DFT results

hexagonal Pb2SiC in P-6m2, No. 187
functional: LDA
lowest ω_opt(Γ) (< 0 if imaginary): -256.1 cm⁻¹

hcp silver
functional: PBE
lowest ω_opt(Γ) (< 0 if imaginary): 63.43 cm⁻¹

tetragonal bismuth scandate (BiScO3) in P4mm, No. 99
functional: LDA
volume per atom: 13.8 Å³/atom
experiment: BiScO3 (C2): volume = 13.73 Å³/atom (diffraction)

CsCNS in Pnma, +2.4% shear strain between [010] and [001]
functional: PBEsol
remark: without LO-TO splitting
highest optical phonon frequency at Γ: 2067 cm⁻¹

orthorhombic Nb2TiVO8 in Pmmm, No. 47
functional: PBE
density: 5.074 g/cm3
nearest-neighbor distance averaged over all atoms: 2.001 Å
a: 3.000 Å
unit-cell parameter b: 6.649 Å
cell length c: 6.768 Å
average of the 6 shortest interatomic distances from the Nb site: 2.024 Å

triclinic Na4TeO5 in P-1, No. 2
functional: PBE
a: 5.774 Å
unit-cell parameter b: 5.816 Å
cell length c: 8.633 Å
density: 3.881 g/cm3
nearest-neighbor distance averaged over all atoms: 2.114 Å
minimum first-shell coordination distance d_min of Na: 2.318 Å
experiment: a = 5.563, b = 5.714, c = 8.462 Å (on the paper's own axes)

trigonal ordered Al0.5In0.5As in P-3m1, No. 164
functional: rVV10
volume per atom: 26.5 Å³/atom

VSe2, sheet, on the lattice of NbSe2
functional: MS2
largest atomic spin magnetic moment: 1.050 μB

hexagonal TiMo3S8 in P-6m2, No. 187, under biaxial strain of -3% in the (0001) plane, other dimensions fixed
functional: PBE
remark: doubtful: the average over energy may be far from the value at the Fermi level itself, and can even change the other way
density of electronic states g(E) within roughly 0.4 eV on either side of the Fermi level: 0.135 states/eV per atom

tetragonal Lu2ScAlO6 in I4/m, No. 87, under 8 GPa pressure
functional: PBE
remark: doubtful
hole effective mass m_h* harmonically averaged over directions: 1.082 m0

TiSSe in R3m
functional: PBE+D3(BJ)
formation energy from the elements: -1.15 eV per atom

orthorhombic ZnTiNiO4 in Imma, No. 74
functional: PET-OMat-S (machine-learned potential)
arithmetic mean of the Voigt and Reuss shear moduli: 71.23 GPa
modulus of elasticity (Hill average): 186.3 GPa